Calculated properties

| Formula | Symmetry | Case | Theory | Result | expt. |
|---|---|---|---|---|---|
| Ba3PbSe4 | Pm-3m | - | DFT (PBEsol) | crystal density 5.768 g cm⁻³; average nearest-neighbor distance 3.228 Å; lattice constant a 6.457 Å; average distance from Ba to its 6 nearest neighbors 3.228 Å; average distance from Pb to its 6 nearest neighbors 3.228 Å | - |
| cubic antiperovskite Ca3NSb | - | +2.4% uniaxial strain along [001] | DFT (PBEsol) | crystal density 3.780 g cm⁻³; average nearest-neighbor distance 2.603 Å; smallest first-neighbour distance of nitrogen 2.392 Å; longest N bond length in the first coordination shell 2.458 Å; average Poisson strain -0.373 % | - |
| CrB-type CaSi | Cmcm, orthorhombic | - | DFT (PBEsol) | crystal density 2.459 g cm⁻³; average nearest-neighbor distance 2.739 Å; lattice constant a 4.469 Å; cell parameter along the b axis 10.66 Å; c 3.864 Å; average of the 15 shortest interatomic distances from the Ca site 3.436 Å | density 2.39 g/cm³, a = 4.59, b = 10.795, c = 3.91 Å (diffraction, on the paper's own axes) |
| B3P2Sb | I-4m2 | - | DFT (PBEsol) | crystal density 4.439 g cm⁻³; average nearest-neighbor distance 2.025 Å; lattice constant a 3.354 Å; c 14.38 Å; average of the 4 shortest interatomic distances from the B site 2.065 Å | - |